Calculated properties

Q: What does r²SCAN+rVV10 give for KBF4 in I41/amd?
A: The cell volume per atom is 14.4 Å³/atom.
As measured, KBF4 (Pnma) has a volume of 11.61 Å³/atom (diffraction).

Q: What does r²SCAN give for C4 Mo1 Ti3 in P4/mmm, tetragonal?
A: The cell volume per atom is 10.1 Å³/atom.

Task: estimate the GGA-PBE result for B3 Se1 Ta2 in P-3m1, trigonal.
Answer: cell volume per atom 13.0 Å³/atom

Q: What does r²SCAN give for Ca3 H4 Tl1 in P4/mmm, tetragonal?
A: The cell volume per atom is 17.2 Å³/atom.

Q: What does r²SCAN give for Os2 Pa1 Sc1 in Fm-3m, cubic?
A: The cell volume per atom is 18.7 Å³/atom.

Q: What does r²SCAN+rVV10 give for Ag2 Te3 in P2₁2₁2, orthorhombic?
A: The cell volume per atom is 28.1 Å³/atom.

Task: estimate the r²SCAN result for Lu2 Os1 Pt1 in Fm-3m, cubic.
Answer: cell volume per atom 19.0 Å³/atom

Q: What does r²SCAN give for K1 Nb2 O6 Ta2 in P4/mmm, tetragonal?
A: The cell volume per atom is 12.8 Å³/atom.

Task: estimate the r²SCAN+rVV10 result for Ba1 Bi2 Pd1 in P4/nmm, tetragonal.
Answer: cell volume per atom 31.3 Å³/atom

Task: estimate the r²SCAN+rVV10 result for PdBi2 in I4/mcm.
Answer: cell volume per atom 24.1 Å³/atom
As measured, PdBi2 (I4/mmm) has a volume of 24.46 Å³/atom (diffraction).

Q: What does r²SCAN give for Bi2 K2 O12 Ta2 W1 in Aea2, orthorhombic?
A: The cell volume per atom is 13.5 Å³/atom.

Task: estimate the r²SCAN+rVV10 result for C4 N4 Ru1 Sr3 in P1, triclinic.
Answer: cell volume per atom 17.1 Å³/atom